| compound | symmetry | functional | remark | result | experiment |
|---|---|---|---|---|---|
| rhombohedral ordered Ti0.5Hf0.5C | R-3m | r2SCAN | - | bulk resistivity × MFP, c direction 23.87 10⁻¹⁶ Ω m² | - |
| tetragonal Ba2GeO4 | I4/mmm | PET-OMAD-S (machine-learned potential) | - | volume per atom 14.7 Å3/atom | - |
| tetragonal VW3 | P4/mmm | HSEsol+SOC | - | DOS near EF (about ±0.2 eV) 0.251 states/eV per atom; Fermi velocity averaged over the Fermi surface 8.548 10⁵ m/s | - |
| hexagonal SrSi2 | P63/mmc | AM05 | doubtful: it includes the strain energy of another functional's geometry | enthalpy of formation -0.42 eV atom⁻¹ | SrSi2 (I41/amd): formation enthalpy -120.9 kJ/mol (298 K, Knudsen effusion mass spectrometry and weight loss) |